First-principles data

| Formula | Space group | Case | Theory | Result | experimental value |
|---|---|---|---|---|---|
| GeS | P6₃mc | - | PBE | atomic volume 25.7 Å^3/atom | GeS (Pnma): volume = 20.48 Å³/atom (diffraction) |
| low quartz (SiO₂) | - | (0001) plane strained biaxially by +1% | non-SCC DFTB (tight binding) | E_strain 0.586 meV/atom; average in-plane stress (σxx + σyy)/2 (tensile > 0) 0.739 GPa | - |
| AlSc₂N₃ | P4/mmm | - | PET-MAD-S 1.6 (machine-learned potential) | formation energy per atom -1.85 eV atom⁻¹ | - |
| K3Cl2I | P-6m2 | at 2 GPa | WC | electron effective mass m* 0.42 mₑ | - |